CrSn2 [I4/mmm, #139] by HSE06 => volume 18.2 Å³/atom [expt.: CrSn2 (Fddd): volume = 19.68 Å³/atom (diffraction)]
Cu2FeBr4 [I-42m, #121] by PBEsol+DMFT => largest lasting moment of a d shell in the paramagnet 3.886 μB, largest instantaneous moment of a d shell 3.903 μB
zincblende gallium nitride [F-43m, #216], -3% (110) biaxial strain by GFN1-xTB (tight binding) => volume 12.4 Å³/atom [expt.: unstrained GaN (P63mc): volume = 11.52 Å³/atom (diffraction)]
La2Pd2SnAs [P-6m2], at 2 GPa by PBEsol => density of states within about 0.2 eV of the Fermi level 0.502 states/eV per atom
SrCa3Cu [Pm-3m] by PET-OMAD-S (machine-learned potential) => volume 36.8 Å³/atom
BaRh2Zn [R-3m, #166] by r²SCAN => lattice constant a 4.450 Å, lattice constant c 16.46 Å, density 7.211 g/cm³, mean distance to the nearest neighbour 2.656 Å
BaNiZnAs2 [I-4m2] by SevenNet-l3i5 (machine-learned potential) (remark: without LO-TO splitting) => highest zone-center phonon 187 cm-1
HfZrTiTe6 [P312, #149] by BEEF-vdW => density of states within about 0.4 eV of the Fermi level 0.464 states/eV per atom
half-Heusler TiIrSb [F-43m], at 2 GPa by SevenNet-0 (machine-learned potential) (remark: without LO-TO splitting) => highest zone-center phonon 187 cm-1
GaAlN2 [P3m1, #156] by r²SCAN => formation energy -1.18 eV/atom
Zr2VS2Se4 [P3m1, #156] by rVV10 => formation energy -1.16 eV/atom
Li2CdSnTe4 [I-4, #82] by r²SCAN => computed band gap 1.42 eV
Sr4MgTe5 [R-3m, #166] by PET-OMAD-S (machine-learned potential) (remark: without LO-TO splitting) => highest zone-center phonon 217 cm-1
LuAlCO [P63mc, #186] by vdW-DF2 => volume 13.5 Å³/atom
Ga4In2PSb5 [P3m1, #156], +1.2% (11-20) biaxial strain by PBEsol (remark: without LO-TO splitting) => highest zone-center phonon 325 cm-1
2-manganese tetraphosphide by HSE06 => lowest optical phonon at the zone centre (negative if imaginary) 176.0 cm⁻¹
Ga5AsSb4 [I-4m2, #119] by PET-MAD-S 1.6 (machine-learned potential) (remark: without LO-TO splitting) => highest zone-center phonon 248 cm-1
Sc3CoCu2 [P2/m, #10] by PBEsol => volume 15.9 Å³/atom
BeMg3SeTe3 [Cm, #8] by PBEsol => formation energy -0.75 eV/atom
BaGa [Imma, #74] by PBEsol => density 5.773 g/cm³, mean distance to the nearest neighbour 2.943 Å, lattice constant a 4.189 Å, lattice constant b 5.600 Å, lattice constant c 10.16 Å, mean distance from the Ga site to its 2 nearest neighbours 2.521 Å
In4AlP3N2 [Cm, #8] by PET-MAD-S 1.6 (machine-learned potential) => shear modulus (Hill average) 42.55 GPa, Young's modulus (Hill average) 110.2 GPa, highest zone-centre vibration of the computed cell 661.5 cm⁻¹, energy of mixing from In4AlP5 and In4AlN5 in the Imm2 structure 108.2 meV/atom, Poisson's ratio (Hill average) 0.295, Vickers hardness (empirical estimate) 6.425 GPa
CsRbK2CuAs2 [R3m, #160] by MACE-MPA-0 (machine-learned potential) => elastic constant C44 3.15 GPa, Poisson's ratio (Hill average) 0.323, longitudinal speed of sound in a polycrystal 2.814 km/s, transverse speed of sound in a polycrystal 1.440 km/s, elastic Debye temperature 139.8 K
HgCd2SSe2 [P3m1] by PBEsol+D3 => lowest optical phonon at the zone centre (negative if imaginary) 17.65 cm⁻¹
Ti5Ru [Cmmm, #65], +3% uniaxial strain parallel to [100] by PBEsol => volume 16.0 Å³/atom
WPtCu [I4mm, #107] by PBEsol => density of states within about 0.2 eV of the Fermi level 0.482 states/eV per atom, mean Fermi velocity 4.759 10⁵ m/s, shear modulus (Hill average) 122.0 GPa, Young's modulus (Hill average) 316.2 GPa, elastic constant C11 484.7 GPa, elastic constant C12 131.3 GPa
4H-germanium, under uniaxial strain of -2.4% in the [11-20] direction, other dimensions fixed by r²SCAN (remark: without LO-TO splitting) => highest zone-center phonon 307 cm-1 [expt.: unstrained Ge (Fd-3m): highest zone-centre phonon = 301 cm⁻¹ (Raman spectroscopy)]
TiIrGe [F-43m, #216] by PBEsol => lowest optical phonon at the zone centre (negative if imaginary) 162.4 cm⁻¹
BiSbTe5 [Cm, #8], -3% uniaxial strain parallel to [010] by r²SCAN+D3(BJ) => energy relative to the unstrained cell 5.446 meV/atom, uniaxial stress, positive in tension -1.576 GPa
PtAg3 [Pm-3m, #221], +2% uniaxial strain parallel to [111] by EAM (force field) => energy relative to the unstrained cell 3.071 meV/atom, uniaxial stress, positive in tension 2.994 GPa
La3CoSn [Pm-3m], +0.8% biaxial strain in the (111) plane by PBEsol => volume 28.6 Å³/atom
AlVO4 (aluminum vanadate) [F-43m, #216] by LDA => shear modulus (Hill average) 20.29 GPa, Young's modulus (Hill average) 57.05 GPa, elastic constant C11 117.6 GPa, elastic constant C12 92.33 GPa, elastic constant C44 27.90 GPa
Ba2Mg2P2O [P63/mmc, #194] by HSE06 => computed band gap 1.91 eV